Calculated properties

Q: What does r2SCAN+D3(BJ) give for HP3-SiS2?
A: The mean atomic volume is 22 Å³/atom.
Experimentally, it has a volume of 21.34 Å³/atom (diffraction).